First-principles data

crystal  symmetry  system  functional  remark  computed energy gap [eV]  measured
cubic PbSbO3  Fm-3m  -  DFT (LDA)  doubtful: the gap is so narrow that the bands may be crossed or inverted  0.09  -
monoclinic AlB2N2P  Cm  -  HSE06@PBE  -  1.62  -
cubic MgZnAl4O8  F-43m  -  HSEsol  -  6.22  -
hexagonal Mg2La  P63/mmc  -  DFT-PBEsol  -  0.00  Mg2La (C15, Fd-3m): band gap = 0 eV (a metal, no gap)
orthorhombic Na2HOI  Pnma  -  B3LYP  -  4.91  -
C2SiN4  Cc  +2.25% shear strain between [010] and [001]  HSE06@PBE  doubtful: the k-points may have missed a band edge, or a crossing of bands  2.92  -
trigonal In2GaSeS3  P3m1  +1.5% [11-20] uniaxial strain  rev-vdW-DF2  -  0.00  -
Cs2CoSiO4  Cmc21  spins ferromagnetic  DFT-HSE06  -  4.43  -
rhombohedral InAl3O6  R3  -  DFT-HSE06  -  5.46  -
monoclinic Mg2GeSnO6  Cc  -  DFT-PBE  -  1.97  -
tetragonal SrHfO3  I4/mcm  -  HSE06@PBE  -  5.95  SrHfO3 (cubic perovskite, Pm-3m): band gap = 6.1 eV
tetragonal Ti2CoCu  P4/mmm  uniaxially strained by +2% along [100], zero transverse strain  DFT-r2SCAN  -  0.00  -
hexagonal-diamond germanium  -  (10-10) in-plane biaxial strain of -2.4%  SCAN  -  0.00  -
cubic Ba2ZrSnO6  Fm-3m  -  DFT (LDA)  -  3.98  BaZr0.5Sn0.5O3 (alloy, Pm-3m): band gap = 4.2 eV (UV-vis diffuse reflectance at room temperature)
tetragonal Li2InCl5  I4/m  -  HSE06@PBE  -  4.06  -
tetragonal ZrSiO4 (zirconium silicate)  I41/amd  -  HSE06@PBE  -  6.89  band gap = 6.5 eV (body-centred tetragonal, approximate)